Calculated properties

Compound  Space group  System  Theory  Remark  Result  experiment
Ta2Mn3Ge  R-3m  spins parallel  DFT (PBEsol)  -  magnetic moment 0.48 μB per atom  -
Y4AsSb2Se  P2/m, monoclinic  -  r2SCAN meta-GGA  -  mass per unit volume 5.781 g/cm^3; ⟨d_NN⟩ 2.965 Å; a-axis lattice constant 7.343 Å; b-axis lattice constant 4.241 Å; c-axis lattice parameter 7.362 Å; lattice parameter β (conventional cell) 109.4 °  -
CsRhS2  R3m  -  DFT (PBEsol)  -  harmonic mean of the directional hole effective masses 1.230 m0; G_Hill 37.20 GPa; Young's modulus (Voigt–Reuss–Hill average) 95.10 GPa; C11 138.2 GPa; C12 52.10 GPa  -
TaPd8  I4/mmm  -  PET-OMat-S (machine-learned potential)  -  atomic volume 15.4 A^3/atom  -
ZrFeCoSi  P4222, tetragonal  -  r2SCAN meta-GGA  doubtful: it includes the strain energy of another functional's geometry  ΔH_f -0.15 eV/atom  -
PtAl4Ga  P4/mmm  -  BEEF-vdW  -  computed bandgap energy 0.00 eV  -
MnRhNiAl  Pmmm, orthorhombic  at the lattice parameters of MnRhNiGa  r2SCAN meta-GGA  -  magnetic moment 1.16 μB per atom  -
LiCa2RuO6  I4/m, tetragonal  -  HSE06 hybrid DFT  -  atomic volume 11.0 A^3/atom  -
BiNi2GaO6  R3  -2.4% biaxial strain in the (11-20) plane  HSEsol  doubtful: the cell isn't fully relaxed  computed bandgap energy 1.06 eV  -
Ag2Sb2MnSe6  C2  C2 order with 44% unlike pairs  r2SCAN meta-GGA  -  mass per unit volume 6.222 g/cm^3; ⟨d_NN⟩ 2.687 Å; a-axis lattice constant 13.35 Å; b-axis lattice constant 11.78 Å; c-axis lattice parameter 6.799 Å; lattice parameter β (conventional cell) 99.54 °  -
Pt3Te2  R32  -  N12-SX  -  computed bandgap energy 0.00 eV  -
Mg4In3Cd  P4/mmm, tetragonal  -  LDA (VWN)  -  DOS near E_F (about ±0.2 eV) 0.365 states/eV per atom  -
C31H19N3  Cc, monoclinic  (001) in-plane biaxial strain of -0.5%  r2SCAN+D3(BJ)  doubtful: the cell isn't fully relaxed  atomic volume 9.9 A^3/atom  unstrained C31H19N3 (Cc): volume 10.31 Å³/atom (102 K, diffraction)
Y2Au2ZnHg2  P-1, triclinic  -  PET-MAD-S 1.6 (machine-learned potential)  -  atomic volume 21.6 A^3/atom  -
Ce2CN2O2  P-3m1  -  PBEsol+SOC  -  DOS near E_F (about ±0.2 eV) 1.734 states/eV per atom; largest on-site spin moment 0.840 μ_B; largest single-atom μ_orb (magnitude) 0.753 μ_B  -
SrNbF6  Fm-3m  -  r2SCAN meta-GGA  -  a-axis lattice constant 8.787 Å; mass per unit volume 2.883 g/cm^3; ⟨d_NN⟩ 2.035 Å; shortest F–neighbor distance in the first coordination shell 1.981 Å; largest F–ligand distance in the first coordination shell 1.981 Å  -
Nb2WMo  P4/mmm  -  DFT (PBEsol)  -  Debye temperature (elastic) 357.6 K  -
Ga7P2As3Sb2  Cm, monoclinic  at 2 GPa  HSE06 hybrid DFT  -  onset of the high-absorption region (α ≥ 10/μm) 2.527 eV; optical reflectance for 589 nm light 34.02 %; index of refraction at 589 nm 3.790; extinction coefficient at 589 nm 0.189; index of refraction at 193 nm 1.531; extinction coefficient at 193 nm 2.910  -
Ti5Fe4Au  P4/mmm, tetragonal  -  MACE-MPA-0 (machine-learned potential)  -  atomic volume 13.8 A^3/atom  -
CrAlF6  Fm-3m, cubic  -  DFT-LDA  -  largest on-site spin moment 2.679 μ_B  -
epsilon-molybdic anhydride  -  under uniaxial strain of +3% in the [100] direction, other dimensions fixed  HSE06 hybrid DFT  -  computed min. direct gap 4.540 eV  MoO3 (orthorhombic alpha-MoO3, Pnma): smallest direct gap 3.2 eV (nanostructure, diffuse reflectance spectroscopy)
Fe2Co2Ni5Au3  Cm  -  HSE06 hybrid DFT  -  computed bandgap energy 0.00 eV  -
MgNbVO6  Cm  -  MVS  -  harmonic mean of the directional hole effective masses 2.166 m0  -
Y2Sc2O  P4/mmm, tetragonal  at 4 GPa  r2SCAN meta-GGA  -  DOS near E_F (about ±0.2 eV) 0.984 states/eV per atom  -
MgIn2Se4  P-42m  -  rev-vdW-DF2  -  ΔH_f -0.73 eV/atom  -
Zr2VNi4Si4  Imm2  -  MACE-MPA-0 (machine-learned potential)  without LO-TO splitting  ω_max(Γ) 394 1/cm  -
GaAl4BP6  Cm  -  r2SCAN50  -  computed min. direct gap 4.138 eV  -
CoNi2AuIn2  P-4m2, tetragonal  -  r2SCAN meta-GGA  not the ground state  DOS near E_F (about ±0.2 eV) 0.601 states/eV per atom; spin polarization P close to the Fermi level -22.68 %; largest on-site spin moment 1.884 μ_B  -
SrCd5Bi4  P-3m1, trigonal  -  SevenNet-l3i5 (machine-learned potential)  -  ΔH_f -0.17 eV/atom  -
TiAu4  I4/m, tetragonal  +0.5% [100] uniaxial strain  EAM (force field)  -  atomic volume 17.4 A^3/atom  -
C6H3I3  P212121, orthorhombic  at 3 GPa  r2SCAN+D3(BJ)  -  lowest ω_opt(Γ) (< 0 if imaginary) 30.42 1/cm  -
Ni4GaSn2Sb  I4/mmm, tetragonal  -  HSE06 hybrid DFT  -  atomic volume 16.9 A^3/atom  -